formula  symmetry  expt.  theory  remark  result
zinc chromium zirconium selenide (ZnCr2ZrSe6)  #164  -  r2SCAN+rVV10  the magnetic order is undecided  maximum local magnetic moment 2.97 μB; spontaneous magnetization 0.33 T; E(lowest non-FM order) − E(FM) 0.0 meV per magnetic atom
tin molybdenum oxide (SnMo2O6)  #136  -  r2SCAN+U+rVV10  -  maximum local magnetic moment 1.16 μB; spontaneous magnetization 0.44 T; E(lowest non-FM order) − E(FM) 2 meV per magnetic atom
tantalum cobalt silicide (Ta6Co6Si)  #166  -  r2SCAN meta-GGA  the magnetic order is undecided  maximum local magnetic moment 1.63 μB; spontaneous magnetization 0.00 T; modulus of the electron spin polarization P(E_F) 0.00 %; E(lowest non-FM order) − E(FM) -1 meV per magnetic atom
Ir2AsO5  Immm  -  r2SCAN+rVV10  -  maximum local magnetic moment 0.18 μB; spontaneous magnetization 0.00 T; modulus of the electron spin polarization P(E_F) 0.00 %; E(lowest non-FM order) − E(FM) -5 meV per magnetic atom
lithium chromium rhenium fluoride (LiCr2Re2F15)  #182  -  r2SCAN+U  -  maximum local magnetic moment 2.38 μB; spontaneous magnetization 0.00 T; E(lowest non-FM order) − E(FM) -8 meV per magnetic atom
copper iron oxide (CuFeO2)  #148  CuFeO2 (delafosite, R-3m): ordered moment = 4.4 μB (for Fe); CuFeO2 (delafossite, rhombohedral, R-3m): saturation moment per atom = 1.25 μB (powder, in a saturating field, 8 K, pulsed-field magnetization)  HSE06 hybrid DFT  the magnetic order is undecided  maximum local magnetic moment 3.80 μB; spontaneous magnetization 0.00 T; E(lowest non-FM order) − E(FM) -167 meV per magnetic atom
RuAu3P3  Pm  -  r2SCAN+rVV10  the magnetic order is undecided  maximum local magnetic moment 0.33 μB; spontaneous magnetization 0.00 T; modulus of the electron spin polarization P(E_F) 0.00 %; E(lowest non-FM order) − E(FM) -1 meV per magnetic atom
Fe2TiAl  Fm-3m  Fe2TiAl (phase not stated): saturation moment per atom = 0.0275 μB (4.2 K)  r2SCAN meta-GGA  -  maximum local magnetic moment 0.79 μB; spontaneous magnetization 0.23 T; modulus of the electron spin polarization P(E_F) 93 %; E(lowest non-FM order) − E(FM) 26 meV per magnetic atom
potassium iron titanium fluoride (KFe5Ti5F36)  #10  -  r2SCAN+U  the magnetic order is undecided  maximum local magnetic moment 4.08 μB; spontaneous magnetization 0.08 T; E(lowest non-FM order) − E(FM) -45 meV per magnetic atom
TaMn2Fe6 intermetallic  #148  -  r2SCAN meta-GGA  -  maximum local magnetic moment 3.41 μB; spontaneous magnetization 2.10 T; modulus of the electron spin polarization P(E_F) 30 %; E(lowest non-FM order) − E(FM) 85 meV per magnetic atom
PtAu2O5  P-1  -  r2SCAN meta-GGA  the magnetic order is undecided  maximum local magnetic moment 0.07 μB; spontaneous magnetization 0.00 T; modulus of the electron spin polarization P(E_F) 55 %; E(lowest non-FM order) − E(FM) 2 meV per magnetic atom
Mn8CuAl3B8  P2/m  -  r2SCAN meta-GGA  -  maximum local magnetic moment 2.61 μB; spontaneous magnetization 0.00 T; modulus of the electron spin polarization P(E_F) 0.00 %; E(lowest non-FM order) − E(FM) -62 meV per magnetic atom
cobalt nickel carbide (Co3Ni3C)  #164  -  r2SCAN meta-GGA  the magnetic order is undecided  maximum local magnetic moment 1.99 μB; spontaneous magnetization 1.21 T; modulus of the electron spin polarization P(E_F) 68 %; E(lowest non-FM order) − E(FM) 0.0 meV per magnetic atom
barium iron iridium arsenide (Ba2Fe3IrAs4)  #72  -  r2SCAN meta-GGA  -  maximum local magnetic moment 2.90 μB; spontaneous magnetization 0.00 T; modulus of the electron spin polarization P(E_F) 0.00 %; E(lowest non-FM order) − E(FM) -203 meV per magnetic atom
FeTa3N6  Cm  -  r2SCAN meta-GGA  -  maximum local magnetic moment 3.37 μB; spontaneous magnetization 0.04 T; modulus of the electron spin polarization P(E_F) 30 %; E(lowest non-FM order) − E(FM) -146 meV per magnetic atom
iron tin silicide (Fe3SnSi)  #6  -  r2SCAN meta-GGA  -  maximum local magnetic moment 2.73 μB; modulus of the electron spin polarization P(E_F) 19 %
cobalt nitride (Co2N)  #58  -  r2SCAN meta-GGA  -  maximum local magnetic moment 1.10 μB; spontaneous magnetization 0.00 T; modulus of the electron spin polarization P(E_F) 0.00 %; E(lowest non-FM order) − E(FM) -28 meV per magnetic atom
iron palladium sulfide (Fe2PdS4)  #65  -  r2SCAN+rVV10  -  maximum local magnetic moment 3.40 μB; spontaneous magnetization 0.19 T; modulus of the electron spin polarization P(E_F) 16 %; E(lowest non-FM order) − E(FM) -255 meV per magnetic atom
ScCr3As3  P63/mmc  -  r2SCAN+rVV10  the magnetic order is undecided  maximum local magnetic moment 3.16 μB; spontaneous magnetization 0.33 T; modulus of the electron spin polarization P(E_F) 41 %
N2 O3 Ti4  #12  -  r2SCAN meta-GGA  the magnetic order is undecided  maximum local magnetic moment 0.71 μB; spontaneous magnetization 0.00 T; modulus of the electron spin polarization P(E_F) 0.00 %; E(lowest non-FM order) − E(FM) -1 meV per magnetic atom
GeTa2Te6  R-3m  -  r2SCAN+rVV10  -  maximum local magnetic moment 0.47 μB; spontaneous magnetization 0.00 T; modulus of the electron spin polarization P(E_F) 0.00 %; E(lowest non-FM order) − E(FM) -10 meV per magnetic atom
NiPd3Cu4 intermetallic  #229  -  r2SCAN meta-GGA  -  maximum local magnetic moment 0.79 μB; spontaneous magnetization 0.09 T; modulus of the electron spin polarization P(E_F) 51 %; E(lowest non-FM order) − E(FM) 11 meV per magnetic atom
manganese zinc germanide (Mn3Zn2Ge5)  #63  -  r2SCAN meta-GGA  the magnetic order is undecided  maximum local magnetic moment 3.76 μB; spontaneous magnetization 0.00 T; modulus of the electron spin polarization P(E_F) 0.00 %; E(lowest non-FM order) − E(FM) -71 meV per magnetic atom
Ni2NbO5  Cc  -  r2SCAN+U  -  maximum local magnetic moment 1.61 μB; spontaneous magnetization 0.42 T; E(lowest non-FM order) − E(FM) 4 meV per magnetic atom